When monoclinic As3 B5 Ga1 N3 (space group Cm) (constrained to the GaB₅N₃P₃ lattice) is calculated with r2SCAN, the density of states within about 0.4 eV of the Fermi energy is 0.154 states/eV per atom.
When hexagonal C4 Ga4 Si1 (space group P6₃mc) ((0001) in-plane biaxial strain of +0.75%) is calculated with PBEsol, the hole conductivity effective mass (directional harmonic mean) is 0.478 m0 and the mean in-plane normal stress in the tension-positive convention is 3.247 GPa.
When Al4SiO8 (space group C2/m) (-2.4% biaxial strain in the (001) plane) is calculated with PET-OMat-S+D3(BJ) (machine-learned potential), the strain energy is 12.71 meV/atom and the mean in-plane normal stress in the tension-positive convention is -8.507 GPa.
When rhombohedral Al1 B4 N1 P4 (space group R3m) (at p = 10 GPa) is calculated with LDA, the density of states within about 0.2 eV of the Fermi energy is 0.206 states/eV per atom.
We ran vdW-DF on 1T-TiSe₂ (under uniaxial strain of +1.5% in the [1-100] direction) and found that its volume per atom is 25 Å3/atom. In the lab, unstrained TiSe2 (P-3m1) shows a volume of 21.60 Å³/atom (diffraction).
We ran PBEsol on triclinic As1 In3 Se4 Zn1 (space group P1) and found that its volume per atom is 27 Å3/atom.
When tetragonal Hg1 Pb2 S2 Te1 (space group I-4m2) is calculated with r2SCAN, the computed E_gap is 0.7 eV.
When Lu3AlO6 (space group Cmc21) (+2.4% biaxial strain in the (100) plane) is calculated with PET-OMAD-S (machine-learned potential), the volume per atom is 13 Å3/atom.
We ran r²SCAN-L on Pb2Sn2MgTe5 (space group R3m) and found that its hole conductivity effective mass (directional harmonic mean) is 0.127 m0.
When orthorhombic CH₃SiNO (space group Pnma) (at p = 6 GPa) is calculated with r²SCAN+D3(BJ), the volume per atom is 9 Å3/atom.
When tetragonal Cu1 Hf1 Ru2 (space group P4/mmm) is calculated with LAK, the density of states within about 0.2 eV of the Fermi energy is 1.026 states/eV per atom and the ⟨v_F⟩ is 3.707 10⁵ m/s.
When orthorhombic Ni5 Pd5 Ta2 (space group Pmmm) (under uniaxial strain of -3% in the [010] direction) is calculated with PBEsol, the density of states within about 0.4 eV of the Fermi energy is 0.770 states/eV per atom, the strain energy is 6.825 meV/atom and the uniaxial tensile stress (negative in compression) is -5.300 GPa.
When orthorhombic Cr2 N5 Nb2 Ta1 (space group Imm2) (at p = 10 GPa) is calculated with r2SCAN, the density of states within about 0.2 eV of the Fermi energy is 0.391 states/eV per atom, the DOS spin polarization near E_F is 0.45 % and the highest spin magnetic moment among all atomic sites is 2.497 μB.
When P3-NaVS₂ (under uniaxial strain of -1% in the [11-20] direction) is calculated with PBEsol (remark: not the ground state), the volume per atom is 18 Å3/atom. In experiments on unstrained NaVS2 (R3m), the volume is 16.98 Å³/atom (diffraction).
When tetragonal Mn1 Ni1 Rh1 Ta1 (space group I-4m2) (under uniaxial strain of +1.5% in the [001] direction) is calculated with HSE06 (remark: doubtful: it relaxed to a cell whose proportions differ from the given one's by over 8%), the density of states within about 0.4 eV of the Fermi energy is 0.320 states/eV per atom, the highest spin magnetic moment among all atomic sites is 4.253 μB, the strain energy is 1.984 meV/atom and the uniaxial tensile stress (negative in compression) is 3.102 GPa.
We ran r²SCAN+D3(BJ) on trigonal Pt2 S1 Se5 V1 (space group P3m1) and found that its density of states within about 0.2 eV of the Fermi energy is 0.389 states/eV per atom, its DOS spin polarization near E_F is 64.17 % and its highest spin magnetic moment among all atomic sites is 1.584 μB.
When InBi2Te4 (space group Pbam) is calculated with MACE-MPA-0 (machine-learned potential) (remark: doubtful: it relaxed to a cell whose proportions differ from the given one's by over 8%; without LO-TO splitting), the highest Γ-point phonon frequency is 129 cm-1.
When tetragonal Ag2 Ca1 Si2 (space group I4/mmm) is calculated with vdW-DF-C09, the density of states within about 0.2 eV of the Fermi energy is 0.275 states/eV per atom.
When monoclinic Cd5 S2 Se1 Te2 (space group Cm) is calculated with PET-OMAD-S (machine-learned potential), the G_H is 14.88 GPa, the Hill-averaged Young's modulus is 40.53 GPa, the Poisson's ratio (Voigt–Reuss–Hill average) is 0.362, the longitudinal sound speed in the polycrystalline material is 3.534 km/s, the transverse elastic wave velocity in the polycrystal is 1.642 km/s and the Debye temperature Θ_D from the average sound velocity is 179.4 K.
We ran HSE06 on IrMn3Ag2 (space group Pm) (-3% biaxial strain in the (001) plane) and found that its total magnetic moment per atom is 0.7 Bohr magnetons per atom.
We ran r2SCAN on hexagonal Al3 Hf3 Ni1 Pt2 (space group P-62m) and found that its unit-cell edge length a is 7.049 angstrom, its lattice parameter c is 3.504 angstrom, its mass density is 11.73 g/cm^3 and its mean distance to the closest neighbouring atom is 2.623 angstrom.
When rhombohedral Al1 Sc3 Te6 (space group R-3) is calculated with PBEsol, the volume per atom is 28 Å3/atom.
We ran PET-MAD-S 1.6 (machine-learned potential) on tetragonal Ge1 P2 Pb1 (space group I-42d) and found that its volume per atom is 24 Å3/atom.
When PuIr2Si2 (space group P4/nmm) (+2.25% uniaxial strain along [110]) is calculated with optB86b-vdW (remark: not the ground state), the density of states within about 0.2 eV of the Fermi energy is 1.968 states/eV per atom, the DOS spin polarization near E_F is 75.84 % and the highest spin magnetic moment among all atomic sites is 4.898 μB.
When tetragonal Hg1 O6 Ta2 (space group P4₂/mnm) ((001) in-plane biaxial strain of -1.5%) is calculated with SevenNet-l3i5 (machine-learned potential), the strain energy is 4.194 meV/atom and the mean in-plane normal stress in the tension-positive convention is -3.400 GPa.
We ran r²SCAN+D3(BJ) on ZrTi4Se10 (space group P-3m1) (at 1 GPa) and found that its unit-cell edge length a is 3.573 angstrom, its lattice parameter c is 29.66 angstrom, its mass density is 5.432 g/cm^3, its mean distance to the closest neighbouring atom is 2.569 angstrom, its minimum first-shell distance around Zr is 2.646 angstrom and its longest Zr bond length in the first coordination shell is 2.646 angstrom.
When tetragonal Al2 Mg6 Sr1 (space group P4/mmm) ((001) in-plane biaxial strain of +0.75%) is calculated with PBEsol, the volume per atom is 24 Å3/atom.
When monoclinic Br4 Pb1 Tl2 (space group C2/m) is calculated with HSE06, the mass density is 5.817 g/cm^3, the mean distance to the closest neighbouring atom is 3.116 angstrom, the unit-cell edge length a is 14.97 angstrom, the unit-cell parameter b is 4.398 angstrom, the lattice parameter c is 9.420 angstrom and the lattice angle β of the conventional cell is 120.5 degrees.
When AlB2N3 (space group C2/m) is calculated with rev-vdW-DF2 (remark: doubtful), the hole conductivity effective mass (directional harmonic mean) is 1.029 m0.
We ran PBEsol on tetragonal Pd1 Ru3 Sc4 (space group I4₁/amd) (remark: doubtful) and found that its energy relative to the ordered P4/mmm structure is 0.438 meV/atom.
We ran HSE06 on RbHg2ScTe4 (space group I222) (+2.25% shear strain between [010] and [100]) and found that its mean distance to the closest neighbouring atom is 2.833 angstrom, its minimum first-shell distance around Hg is 2.653 angstrom and its longest Hg bond length in the first coordination shell is 2.661 angstrom.
We ran HSE06 on Cd3ZnS3Te (space group P3m1) (at 4 GPa) and found that its volume per atom is 25 Å3/atom.